DFT results

formula	symmetry	method	remark	result	experimental value
RbMn2PPo	I4mm	r²SCAN	-	formation energy per atom -0.68 eV/atom	-
Ce1 Cl2 Cs2 I4	#139	r2SCAN+rVV10	-	net magnetization 0.00 Bohr magnetons per atom	-
Nb1 O7 Tb2 Tm1	#8	GGA-PBE	4f levels left out	calculated VBM–CBM gap 2.94 eV	-
alpha-Gd2S3	-	r2SCAN+rVV10	-	mean atomic volume 21.9 Å^3/atom	volume = 22.06 Å³/atom (293 K, diffraction)
K3 P4 Ru4	#139	r²SCAN	-	formation energy per atom -0.70 eV/atom	-
Fe1 Li3 Nb1 O5	#1	r2SCAN+U	-	smaller of the donor d-orbital contribution to the VBM and the acceptor d-orbital contribution to the CBM 68 %	-
Be1 Li3 Mn2 P3	#44	r2SCAN+rVV10	-	mean atomic volume 15.2 Å^3/atom	-
K3Fe2F8	I4/mmm	r²SCAN	-	mean atomic volume 17.6 Å^3/atom	-
H2 Rb1 Tl1	#63	r²SCAN	-	volumetric mass density 4.97 g/cc; decomposition energy ΔEd (compound minus competing phases) 49 meV/atom; crystal binding energy relative to isolated atoms 1.96 eV/atom; DOS at EF 0.01 per eV per atom	-
Cs2PdF4	C2/m	r2SCAN+rVV10	-	rigidity modulus 8 GPa; elastic modulus (E) 22 GPa	-
ZrNI	P21/m	HSE	-	calculated VBM–CBM gap 2.69 eV	-
RbLaO2	R-3m	r2SCAN+rVV10	-	calculated VBM–CBM gap 3.78 eV	-
Li2 Se1	#216	r²SCAN	-	formation energy per atom -1.21 eV/atom	Li2 Se1 (Fm-3m): formation enthalpy = -425.9 kJ/mol (298.15 K, bomb calorimetry)
MnVF4	P21/c	r2SCAN+U	-	mean atomic volume 12.9 Å^3/atom	-
Bi1 Fe2 K1 O5	#15	r2SCAN+U	-	volumetric mass density 5.40 g/cc; decomposition energy ΔEd (compound minus competing phases) 17 meV/atom	-
Al1 B1 Be1 O4	#4	HSE	-	formation energy per atom -2.65 eV/atom	-
Cs4CaCr3Br12	Im-3	r²SCAN	-	mean atomic volume 32.5 Å^3/atom	-
ScAl2P3	Cmc21	r2SCANh	-	calculated Eg^dir 2.37 eV; volumetric mass density 2.40 g/cc; decomposition energy ΔEd (compound minus competing phases) 213 meV/atom	-
O3 Pb1 Tl4	#160	r²SCAN	-	volumetric mass density 9.49 g/cc	-
Cs1 O1 Rb1	#62	HSE	-	calculated VBM–CBM gap 3.57 eV	-
Pb2CoWO6	C2/m	r2SCAN+U	-	formation energy per atom -1.71 eV/atom	-
Ir1 Pd8 Tm1	#83	r²SCAN	-	volumetric mass density 12.97 g/cc; decomposition energy ΔEd (compound minus competing phases) 86 meV/atom; DOS at EF 0.92 per eV per atom	-
ilmenite-type MgMnO3	-	r²SCAN	-	rigidity modulus 102 GPa; elastic modulus (E) 258 GPa	-
Al1 Eu1 Si1	#187	r²SCAN	-	site magnetic moment (max.) 6.82 Bohr magnetons; magnetic polarization J 0.00 T; absolute value of the spin polarization at EF 0.0 %; energy of the lowest non-ferromagnetic order relative to the ferromagnetic state -9 meV per magnetic atom	-